Computed values

[DFT (PBEsol)] ordered Ga0.25Al0.75P0.5Sb0.5 (No. 38): E_f = -0.3 eV atom⁻¹
[DFT (PBEsol)] Ga2Ni2Sr (No. 139): volume per atom = 18 Å³/atom
[r2SCAN+rVV10] C6FeP6Pb2 (No. 147): theoretical density = 3.621 g/cm^3, mean NN distance = 1.799 Å, a = 7.675 Å, unit cell dimension c = 6.547 Å, mean first-shell distance ⟨R⟩ for the P site = 1.604 Å
[PBEsol+DMFT] Co6MgScTi4 (No. 139), at 5 GPa: largest lasting magnetic moment of any d shell in the paramagnetic regime = 0.311 μ_B, largest equal-time local magnetic moment of any d shell = 1.618 μ_B, mass enhancement factor = 1.441
[rSCAN] hexagonal Li3Sb (P63/mmc), +3.6% biaxial strain in the (0001) plane: volume per atom = 21 Å³/atom [experiment: unstrained Li3Sb (P63/mmc): volume = 19.88 Å³/atom (diffraction)]
[DFT (PBEsol)] AlPbRh4Sc2 (No. 123) (remark: without LO-TO splitting): top zone-centre optical mode = 315 cm-1
[MS0] Ga5Al3As8 (R3m), R3m order with 38% unlike pairs (remark: doubtful: it includes the strain energy of another functional's geometry): E_f = -0.5 eV atom⁻¹
[SOGGA] MgCrFe2B4 (Pmmm) (remark: doubtful: it includes the strain energy of another functional's geometry): E_f = -0.4 eV atom⁻¹
[vdW-DF3-opt2] BaZn2Si (P63/mmc): average DOS within approximately ±0.2 eV of the Fermi level = 0.597 states/eV per atom
[PBEsol+SOC] quaternary Heusler CoCrFeGe (No. 216), -1.6% biaxial strain in the (001) plane: magnetic moment = 0.7 μB/atom [experiment: unstrained CoCrFeGe (F-43m): saturation moment per atom = 0.75 μB (polycrystal, 5 K, M(H) in a PPMS)]
[PET-MAD-S 1.6 (machine-learned potential)] CoIr3Ni2Y6Zn3 (No. 44), -0.75% uniaxial strain along [001]: volume per atom = 19 Å³/atom
[DFT (PBEsol)] ZnN6 (C2), at 4 GPa: E_onset (α = 10 μm⁻¹) = 3.595 eV, reflectance at 589 nm = 15.99 %, refractive index at 589 nm = 2.332, extinction coefficient κ (λ = 589 nm) = 0.000, refractive index at 193 nm = 0.906, extinction coefficient κ (λ = 193 nm) = 1.834
[r2SCAN+rVV10] ClFeMoS4 (No. 129) (remark: without LO-TO splitting): top zone-centre optical mode = 480 cm-1
[PET-OMAD-S (machine-learned potential)] Cd2Mg3Te6Zn (No. 115), +1% uniaxial strain along [001]: volume per atom = 33 Å³/atom
[DFT (r2SCAN)] ordered Ba0.25Sr0.5Ca0.25S (No. 65), -1% biaxial strain in the (001) plane: computed energy gap = 2.6 eV
[hybrid DFT (HSE06)] AgFe4MnSe8 (No. 216) (remark: not the ground state; doubtful: it includes the strain energy of another functional's geometry): E_f = -0.4 eV atom⁻¹